DFT results

tetragonal Ti3Pd in No. 139
functional: LDA
remark: doubtful: the average over energy may be far from the value at the Fermi level itself, and can even change the other way
density of states N(E) averaged over approximately E_F ± 0.2 eV: 1.603 states/eV per atom

Hf2ZrS3Se3 in P3m1, at 2 GPa
functional: rVV10
volume: 23.2 Å3/atom

SiGe3O8 in P-4, +2.4% biaxial strain in the (001) plane
functional: PBEsol
frequency of the lowest Γ-point optical mode (negative values denote imaginary frequencies): 36.02 cm⁻¹

monoclinic MgHgZn3S3Te2 in No. 8
functional: PBEsol
computed bandgap: 0.47 eV

hexagonal Ti3Mo3Ge2Si in No. 189
functional: LDA
volume: 14.9 Å3/atom

triclinic Na3InI2Cl4 in No. 2
functional: HSE06
computed minimum direct band gap: 3.150 eV

tetragonal CsN2 in No. 139, constrained to the CsO2 lattice
functional: HSE06
density of states N(E) averaged over approximately E_F ± 0.2 eV: 0.477 states/eV per atom
mean carrier speed at the Fermi energy: 5.037 10⁵ m/s

TaNb3AsBi3 in Pmm2, +1.2% uniaxial strain along [010]
functional: r²SCAN
frequency of the lowest Γ-point optical mode (negative values denote imaginary frequencies): 41.99 cm⁻¹

rhombohedral BaGa2B2O7 in No. 155
functional: PBEsol
volume: 15.6 Å3/atom
measured: BaGa2B2O7 (Cmcm): volume 12.36 Å³/atom (diffraction)

tetragonal ZnCdS2 in No. 115
functional: Stillinger-Weber (force field)
volume: 22.2 Å3/atom

monoclinic In4AlGaP2As4 in No. 8, -1.5% (001) biaxial strain
functional: r²SCAN
remark: without LO-TO splitting
highest-frequency Γ mode without LO–TO splitting: 367 cm⁻¹

Ni5Al3 in Cmmm, +2% biaxial strain in the (100) plane, other dimensions held
functional: EAM (force field)
frequency of the lowest Γ-point optical mode (negative values denote imaginary frequencies): 90.40 cm⁻¹